Calculated properties

B1 lithium chloride, +2% biaxial strain in the (111) plane
functional: HSE06
calculated smallest direct gap: 7.535 eV
experimental value: unstrained LiCl (Fm-3m): band gap = 9.33 eV

PbSi$_{5}$N$_{8}$ [#216]
functional: revPBE
mean electron mass: 0.23 m_e

Sr$_{2}$FeO$_{3}$Cl [#129], +1.5% uniaxial strain along [110]
functional: PBEsol
net moment: 0.62 μB/atom

TiZnGa$_{2}$ [#123], +1.5% uniaxial strain along [001], other dimensions held
functional: PBE
density of states within about 0.2 eV of the Fermi level: 0.311 states/eV per atom
mean Fermi velocity: 6.269 10⁵ m/s
energy relative to the unstrained cell: 1.746 meV/atom
uniaxial stress, positive in tension: 2.929 GPa

Lu$_{3}$V$_{3}$Sb$_{4}$ [#220]
functional: PBE
energy of formation: -0.17 eV/atom

Ba$_{3}$SrSi$_{8}$ [#65]
functional: PBEsol+SOC
density of states within about 0.4 eV of the Fermi level: 0.515 states/eV per atom

Zn$_{2}$SSe [#160]
functional: PBEsol
calculated band gap: 1.42 eV

layered LiCoO2 [R-3m]
functional: PBE
remark: without LO-TO splitting
top optical phonon: 569 cm-1
experimental value: highest zone-centre phonon = 595 cm⁻¹ (rhombohedral layered, Raman spectroscopy)